First-principles data

Within HSE06 hybrid DFT, NbRuGe(11-20) (P-6m2, hexagonal) (8.5 Å film) is found to have an average DOS within approximately ±0.2 eV of the Fermi level of 0.616 states/eV per atom.

Neutral beryllium on the silicon site (Be_Si) in melilite-type Be2Y2SiO7 (48-atom cell) was studied in DFT (PBEsol), where its total magnetic moment per cell equals 2 Bohr magnetons and its maximum spin magnetic moment on a single atom equals 0.215 Bohr magnetons.

Within DFT (PBEsol), Mn substituting for Sn in D019 Ti3Sn (P63/mmc) (25% Mn) is found to have an average DOS within approximately ±0.4 eV of the Fermi level of 1.251 states/eV per atom, a spin polarisation near the Fermi level of 5.42 %, a total magnetic moment per cell of 4.053 Bohr magnetons and a maximum spin magnetic moment on a single atom of 3.265 Bohr magnetons.

Within MS-B86bl, neutral silicon on the platinum site (Si_Pt) (site 2 of 3) in Ca2MgPt4Si3 (P-4m2, tetragonal) (30-atom cell) is found to have an average DOS within approximately ±0.4 eV of the Fermi level of 0.456 states/eV per atom.

Ca3Mg4 (P6_3/m, hexagonal) was studied in PET-OMat-S (machine-learned potential), where its elastic modulus C44 equals 9.63 GPa and its Hill-averaged Poisson ratio equals 0.370.

Within r2SCAN+D3(BJ), a sheet of VCl3 (P-31m) (1 layer) is found to have an ionization potential (IP) of 6.6 eV.

A neutral missing gold atom (v_Au) in PtPd6Au2 (C2/m, monoclinic) (36-atom cell, from the pure elements) was studied in HSE06 hybrid DFT (remark: doubtful: it includes the strain energy of another functional's geometry), where its E_form equals 1.4 eV.

Within r2SCAN-L, indium-site lead (Pb_In) in Ti4AuInC2 (P-6m2, hexagonal) (1 in 4) (remark: doubtful: it includes the strain energy of another functional's geometry) is found to have an energy of substitution of 0.4 eV.

Within r2SCAN meta-GGA, a neutral missing thallium atom (v_Tl) in Rb2NaTlF6 (Fm-3m, cubic) (40-atom cell) (remark: doubtful: the cell's symmetry or starting geometry may have kept it from a lower structure) is found to have a theoretical ε(lowest unoccupied) − ε(highest occupied) of 0.000 eV.

monoclinic Cu2SiS3 (Cc) was studied in HSEsol, where its theoretical energy band gap equals 2.4 eV. When it is measured, the band gap is 2.56 eV (powder).

Mg2Ag4SnGeSe8 (C2, monoclinic) was studied in HSE06 hybrid DFT (remark: doubtful: it includes the strain energy of another functional's geometry), where its ΔEf equals -0.6 eV atom⁻¹.

Within BEEF-vdW, Mg4AuZn3(10-10) (R-3m, rhombohedral) (6.6 Å film) is found to have a vacuum work function of 4.1 eV.

Sn substituting for As (site 1 of 4) in In5AlN2As4 (P3m1) (1 in 12) was studied in r2SCAN+rVV10, where its average DOS within approximately ±0.4 eV of the Fermi level equals 0.125 states/eV per atom.

Within DFT (PBEsol), CaYS2 (P6_3/mmc, hexagonal) is found to have an average volume per atom of 21 Å³/atom.

orthorhombic CaZrO3(001) (5.6 Å film) was studied in r2SCAN meta-GGA, where its theoretical lowest direct bandgap equals 3.915 eV.

Within r2SCAN meta-GGA, a neutral Zn interstitial in La2Zn4InGa3 (P-4m2) (30-atom cell) is found to have an average DOS within approximately ±0.4 eV of the Fermi level of 0.254 states/eV per atom.

Within DFT (PBEsol), the (100) surface of Ti2Au3 (P4/nmm) (8.4 Å film) is found to have a vacuum work function of 4.2 eV.

MgPd3P(010) (P2_1/m, monoclinic) (3.9 Å film) was studied in HSE06 hybrid DFT, where its average DOS within approximately ±0.2 eV of the Fermi level equals 0.304 states/eV per atom.

Within HISS, a neutral Zr-on-Ti antisite in a sheet of ZrTi3Se8 (36-atom cell) is found to have a conduction band minimum below the vacuum level of 5.2 eV.

Ti2V3Al (Amm2, orthorhombic) was studied in DFT (PBEsol) (remark: doubtful: the cell and its end members may not have kept one structure), where its formation energy referenced to the Cmmm phases of V5Al and Ti5Al equals 32.58 meV atom⁻¹.

A neutral missing oxygen atom (v_O) (site 5 of 5) in Fe2B2O5 (P-1, triclinic) (36-atom cell) was studied in HSE06 hybrid DFT, where its total magnetic moment per cell equals 32 Bohr magnetons and its maximum spin magnetic moment on a single atom equals 3.601 Bohr magnetons.

Bismuth-site arsenic (As_Bi) in Hf2Ni2GaBi (Fdd2, orthorhombic) (1 in 4) was studied in DFT (PBEsol), where its a equals 8.415 Å, its lattice constant b equals 8.425 Å, its lattice constant c equals 11.88 Å, its average of the 4 shortest interatomic distances from the doping site equals 2.517 Å and its ΔV/V (per-atom volumes) equals -2.420 %.

Within r2SCAN meta-GGA, a neutral missing barium atom (v_Ba) in BaSn2O3 (Pnna, orthorhombic) (24-atom cell) is found to have a mean outward relaxation of the nearest neighbours around the defect of 0.213 Å and a max. displacement of host atoms of 0.597 Å.

Within r2SCAN+SOC, silicon-site bismuth (Bi_Si) in SiGe (Pmmn, orthorhombic) (1 in 16) (remark: doubtful: it includes the strain energy of another functional's geometry) is found to have an energy of substitution of 1.7 eV.

Within r2SCAN meta-GGA, Co2Rh3NiAl6 (Immm, orthorhombic) (remark: doubtful: it includes the strain energy of another functional's geometry) is found to have a ΔEf of -0.8 eV atom⁻¹.

The (110) surface of Pb5S3Se2 (C2/m) (8.0 Å film) was studied in DFT-LDA, where its theoretical energy band gap equals 0.9 eV.

Within DFT (PBEsol), InPd2SbBi (C2/m, monoclinic) is found to have a transverse sound velocity vt of the polycrystalline aggregate of 1.645 km/s and a Debye temperature (elastic) of 196.5 K.

NbIr3Al2 (P4/mmm) was studied in GAM, where its average volume per atom equals 14 Å³/atom.

Within HSE06 hybrid DFT, NaAlI4 (I-4, tetragonal) is found to have a theoretical lowest direct bandgap of 4.982 eV and a directional harmonic mean hole mass ⟨1/mh*⟩⁻¹ of 2.129 mₑ.

Within DFT (PBEsol), SrCuAs(11-20) (P-6m2, hexagonal) (4.2 Å film) is found to have an ionization potential (IP) of 3.1 eV.

VMoRu (P4/nmm, tetragonal) was studied in DFT (PBEsol), where its elastic modulus C33 equals 401.3 GPa, its elastic modulus C44 equals 94.29 GPa, its Hill-averaged Poisson ratio equals 0.317, its longitudinal sound speed in the polycrystalline material equals 6.429 km/s, its transverse sound velocity vt of the polycrystalline aggregate equals 3.330 km/s and its Debye temperature (elastic) equals 461.1 K.

Tin-site bismuth (Bi_Sn) in Cu2CdSnS2Se2 (Fmm2, orthorhombic) (1 in 4) was studied in r2SCAN+rVV10 (remark: doubtful: the moment doesn't fit the electron count, so bands are partly filled on this k-mesh), where its total magnetic moment per cell equals 0.649 Bohr magnetons and its maximum spin magnetic moment on a single atom equals 0.072 Bohr magnetons.